MACE-MPA-0+D3(BJ) (machine-learned potential) predicts that the (010) facet of Bi4PO4Cl in C2/m, monoclinic (7.7 Å thick film) has a surface energy per unit area of 0.70 J/m^2.
DFT (PBEsol) gives V_Zn^{0} (site 2 of 4) in MgZn2O3 in P3m1, trigonal (periodic cell with 36 atoms) (remark: doubtful: the moment doesn't fit the electron count, so bands are partly filled on this k-mesh) a total magnetization of the cell of 1.75 μB and a max. atomic spin moment ms of 0.397 μB.
DFT (PBE) gives a freestanding sheet of Pt4SeS3Te4 (remark: doubtful) an IP of 6.11 eV.
DFT (PBE) predicts that the (001) facet of delta-HfN (6.8 Å thick film) has a surface energy per unit area of 1.46 J/m^2.
MACE-MPA-0 (machine-learned potential) predicts that In5PAsSb3 in R3m has a G_VRH of 18.11 GPa, a Young's modulus (Voigt–Reuss–Hill average) of 47.93 GPa, a stiffness matrix element C11 of 76.70 GPa, a stiffness matrix element C12 of 34.05 GPa, a stiffness matrix element C13 of 27.29 GPa and a stiffness matrix element C33 of 75.85 GPa.
SevenNet-0 (machine-learned potential) gives Cu_Zn in Mg2CdZnS4 in I-42m, tetragonal (+1.2% (001) epitaxial strain, dopant fraction 1/4) a substitution energy E_sub of 1.60 eV.
HSEsol predicts that a freestanding sheet of Sb2STe2 (remark: doubtful) has an IP of 6.12 eV.
rev-vdW-DF2 predicts that a freestanding sheet of SnMgO2 in Aem2, orthorhombic (1 monolayer) has an EA of 3.38 eV.
DFT-LDA gives the (100) facet of ZrTiGe2Si2 in C2, monoclinic (8.7 Å thick film) (remark: doubtful: it includes the strain energy of another functional's geometry) a surface energy per unit area of 1.68 J/m^2.
PET-OMAD-S (machine-learned potential) gives the (110) surface of Li3Cl2I in I4/mmm (8.2 Å film) a surface energy per unit area of 0.05 J/m^2.
r2SCAN meta-GGA predicts that zinc-blende ZnS in F-43m has a cell volume per atom of 19.6 Å^3/atom. In experiments on it, the volume is 20.51 Å³/atom (diffraction).
DFT (PBE) predicts that CdHgZnS3 in Cm has a lattice parameter a of 13.57 Å, a b lattice parameter of 4.073 Å, a cell parameter along the c axis of 5.817 Å, a calculated density of 5.423 g cm⁻³, an average nearest-neighbor distance of 2.434 Å and a β angle of the conventional unit cell of 115.3 degrees.
DFT (PBEsol) predicts that the (001) facet of alpha-MoSi2 (3.9 Å thick film) has a surface energy per unit area of 2.58 J/m^2.
DFT (PBEsol) gives a neutral Cr vacancy in MnCr2O4 in F-43m (28-atom cell, from the pure elements) a ΔEf of 2.55 eV.
optB88-vdW predicts that a freestanding sheet of 2H-MoTe2 (1 monolayer) has an EA of 4.00 eV. When MoTe2 (P63/mmc) is measured, the electron affinity is 4.14 eV (film, 5.6 nm, UPS valence edge combined with the Tauc gap).
PBE+D3 predicts that the (010) facet of GeSiO4 in Cmmm, orthorhombic (12.4 Å thick film) (remark: doubtful: it includes the strain energy of another functional's geometry) has a surface energy per unit area of 1.19 J/m^2.
DFT (PBEsol) gives V_B^{0} in LaBC in I4mm, tetragonal (24-atom cell, chemical potentials of the pure elements) a ΔEf of 0.52 eV.
DFT-LDA predicts that the (010) facet of HfTiSi2 in P21/m, monoclinic (5.5 Å thick film) (remark: doubtful: it includes the strain energy of another functional's geometry) has a surface energy per unit area of 2.22 J/m^2.
DFT (PBE) gives Al5P2As3 in R3m, rhombohedral a computed lowest direct bandgap of 2.032 eV.
DFT-LDA gives Ni_Al in GaAlPSb in Cm, monoclinic (at a (10-10) biaxial strain of -1.5% (ordered structure's axes), site fraction 1/9) a computed largest energy gap near the Fermi level of 0.245 eV and a computed highest occupied to lowest unoccupied eigenvalue gap of 0.000 eV.
DFT (PBEsol) gives V_Ru^{0} in ScRuB in P31m, trigonal (27-atom cell, chemical potentials of the pure elements) a ΔEf of 2.03 eV.
vdW-DF-C09 predicts that V_Se^{0} in MoNbS2Se2 in P-6m2, hexagonal (24-atom cell, chemical potentials of the pure elements) (remark: doubtful: it includes the strain energy of another functional's geometry) has a ΔEf of 2.42 eV.
DFT (PBEsol) gives the (010) facet of In3PAsSb in Imm2, orthorhombic (6.5 Å thick film) an IP of 4.70 eV.
DFT (PBEsol) gives MnP-type PdGe in Pnma an E_form of -0.52 eV per atom.